SrAlSi2 [P-3m1] was studied in SevenNet-l3i5 (machine-learned potential), where its mean atomic volume equals 23.1 A^3/atom. NiGaAl [F-43m] was studied in DFT-r2SCAN, where its mean atomic volume equals 14.8 A^3/atom. NbHfC [P3m1] was studied in DFT-r2SCAN, where its mean atomic volume equals 15.1 A^3/atom. YScAg [I4mm] was studied in AM05, where its mean atomic volume equals 23.5 A^3/atom. ordered AlP0.25As0.5Sb0.25 [Pmm2] was studied in DFT-r2SCAN, where its mean atomic volume equals 23.7 A^3/atom. Within DFT-PBEsol, ordered Mg0.2Hg0.8S0.8Se0.2 [R3m] is found to have a mean atomic volume of 25.5 A^3/atom. Within DFT-HSE06, WSnO4 [Pnna] (+1.5% biaxial strain in the (001) plane) is found to have a mean atomic volume of 14.1 A^3/atom. Measurements on unstrained WSnO4 (Pnna) find a volume of 13.65 Å³/atom (diffraction). Within DFT-PBEsol, Rb2TeBr4I2 [C2/m] is found to have a mean atomic volume of 37.3 A^3/atom. Within DFT-PBEsol, ZnWO4 [I41/a] is found to have a mean atomic volume of 10.9 A^3/atom. As measured, ZnWO4 (P2/c) has a volume of 11.07 Å³/atom (293 K, diffraction). SnGe3S4 [Pm] was studied in r2SCAN+rVV10, where its mean atomic volume equals 21.9 A^3/atom. Within DFT-PBEsol, ordered Mg0.25Zn0.75S0.5Se0.5 [R3m] is found to have a mean atomic volume of 17.5 A^3/atom. SnMoS3Te [P3m1] was studied in rVV10, where its mean atomic volume equals 24.0 A^3/atom. Within DFT-PBEsol, Mg2GeSiP4 [I-4] is found to have a mean atomic volume of 21.3 A^3/atom. Within optPBE-vdW, AlAs [P42/mnm] (-2.4% [110] uniaxial strain) is found to have a mean atomic volume of 24.6 A^3/atom. Experimentally, unstrained AlAs (F-43m) has a volume of 22.67 Å³/atom (diffraction). Mg4La2AlInO2 [I4/mmm] was studied in HISS, where its mean atomic volume equals 20.4 A^3/atom. Within SCAN+rVV10, Rb2AgInI4 [P2/m] is found to have a mean atomic volume of 41.2 A^3/atom. Within PET-OMat-S (machine-learned potential), NiPt2Ag3Bi6 [R-3] is found to have a mean atomic volume of 24.7 A^3/atom. CdInGaSe2Te2 [C2] (under 2 GPa) was studied in MACE-MPA-0 (machine-learned potential), where its mean atomic volume equals 30.6 A^3/atom. Ca2HgSi [Fm-3m] was studied in TPSS, where its mean atomic volume equals 25.1 A^3/atom. Mg3BN3 [P63/mmc] (+1.6% biaxial strain in the (10-10) plane) was studied in DFT-HSE06, where its mean atomic volume equals 12.6 A^3/atom. Experiment gives unstrained Mg3BN3 (P63/mmc) a volume of 12.46 Å³/atom (diffraction). Within HISS, SrZnInGe2 [Imm2] is found to have a mean atomic volume of 22.9 A^3/atom. Ca2Pd3Si [R-3m] was studied in MACE-MPA-0 (machine-learned potential), where its mean atomic volume equals 18.4 A^3/atom. CsCl-type CaTe was studied in PBE0, where its mean atomic volume equals 30.0 A^3/atom. As measured, CaTe (Fm-3m) has a volume of 31.93 Å³/atom (diffraction). Within vdW-DF-C09, AlTe [Fm-3m] (-1.5% [001] uniaxial strain) is found to have a mean atomic volume of 24.9 A^3/atom. ZrCu2Ga [P63/mmc] was studied in MACE-MPA-0 (machine-learned potential), where its mean atomic volume equals 15.6 A^3/atom. YTiCu2 [P4/mmm] was studied in PET-OMat-S (machine-learned potential), where its mean atomic volume equals 17.5 A^3/atom. hexagonal MnCoGe [P63/mmc] (+1.5% uniaxial strain along [11-20]) was studied in DFT-r2SCAN, where its mean atomic volume equals 12.8 A^3/atom. Within PBEsol+D3(BJ), AsSeBr [P63mc] is found to have a mean atomic volume of 23.6 A^3/atom. Within SCAN+rVV10, ordered MgSe0.125S0.125Te0.75 [Pm] is found to have a mean atomic volume of 30.8 A^3/atom. Zr2AuZn [Pmm2] was studied in DFT-PBEsol, where its mean atomic volume equals 18.5 A^3/atom. Within DFT-PBEsol, Sn4PbGeSi2 [Cm] (+3% biaxial strain in the (001) plane) is found to have a mean atomic volume of 30.5 A^3/atom. ordered GaAs0.8Sb0.2 [R3m] was studied in DFT-PBEsol, where its mean atomic volume equals 23.8 A^3/atom.